Computed values

DFT-PBE predicts that RuNiSi2 [Pmn21, orthorhombic] has a calculated band gap of 0.0 eV.

SCAN predicts that an isolated sheet of Bi2S3 (two monolayers stacked with a 180° twist, sulfur above bismuth) has an electron affinity of 5.3 eV.

DFT-r2SCAN predicts that CeCuZnP2 [P3m1, trigonal] has a largest spin moment on one atom of 0.757 μB.

PET-OMAD-S+D3(BJ) (machine-learned potential) predicts that a sheet of ScBiSe2Te has an energy of formation of -0.7 eV per atom.

MS2 predicts that Na2Ag2TeSe [P4mm] (1 + 1 superlattice) has a hole mass (harmonic mean over directions) of 0.208 m_e.

r2SCAN+D3(BJ) gives an isolated sheet of InS (remark: doubtful: it includes the strain energy of another functional's geometry) an energy of formation of -0.7 eV per atom.

PBE+D3(BJ) gives an isolated sheet of BiSbTe3 (bilayer, one layer rotated by 180°, Te over deeper-lying Te) (remark: doubtful) an ionization potential of 4.8 eV.

LAK predicts that an isolated sheet of MoS2 (two stacked monolayers, same orientation, sulfur over hollow sites) (remark: doubtful) has an electron affinity of 4.2 eV.

DFT-PBE predicts that tausonite (SrTiO3) has a calculated band gap of 1.8 eV. Experiment gives SrTiO3 (Pm-3m) a band gap of 3.3 eV (perovskite).

DFT-PBEsol predicts that ordered GaSb0.25P0.25As0.5 [Pm, monoclinic] (1:1 superlattice) has an energy of formation of -0.2 eV per atom.

PET-OMat-S+D3(BJ) (machine-learned potential) gives an isolated sheet of PtSSe (bilayer, parallel stacking, Se over Se) a binding energy of the two layers of 0.613 J/m².

r2SCAN+rVV10 gives an isolated sheet of ZrSSe (two monolayers stacked with a 180° twist, sulfur above selenium) a binding energy of the two layers of 0.169 J/m².

EAM (force field) gives TiAu [P-6m2, hexagonal] (1:1 superlattice) a volume of 18 Å³ per atom. Experiment gives TiAu (Pm-3m) a volume of 17.23 Å³/atom (diffraction).

PBE+D3(BJ) gives an isolated sheet of ordered In0.5Ga0.5Se (two monolayers stacked with a 180° twist, selenium over hollow sites) (remark: doubtful) an electron affinity of 4.7 eV.

DFT-PBE predicts that SnPbP2 [P2/m, monoclinic] (1:1 superlattice) has an energy of formation of 0.0 eV per atom.

PBE+D3(BJ) predicts that ZnCdSeTe [P3m1] (1 + 1 superlattice) (remark: doubtful: it includes the strain energy of another functional's geometry) has an energy of formation of -0.5 eV per atom.

PBE+D3(BJ)+SOC gives AgCu2Au [P3m1, trigonal] a density of states within about 0.4 eV of the Fermi level of 0.299 states/eV per atom.

HSE03 gives a sheet of SbNbC2 a calculated band gap of 1.0 eV.

MACE-MPA-0 (machine-learned potential) predicts that AlGaCO [R3m] (2 + 2 superlattice) has a volume of 12 Å³ per atom.

HSE06@PBE predicts that ordered Hf0.5Zr0.5SSe [P3m1, trigonal] (1:1 superlattice) has a calculated band gap of 1.3 eV.

DFT (LDA) predicts that Nb6InPt [P-4m2, tetragonal] (2:2 superlattice) has a density of states within about 0.4 eV of the Fermi level of 1.050 states/eV per atom.

PET-OMAD-S (machine-learned potential) predicts that ZrIr2 [Fd-3m, cubic] has a volume of 17 Å³ per atom. As measured, it has a volume of 16.61 Å³/atom (diffraction).

DFT-PBEsol predicts that Pd2Cu2InSnBi2 [P3m1] (1 + 1 superlattice) has a volume of 20 Å³ per atom.

DFT-PBE gives ordered SrSe0.5S0.5 [P4/nmm, tetragonal] (2:2 superlattice) (remark: doubtful) a mean electron mass of 0.40 electron masses.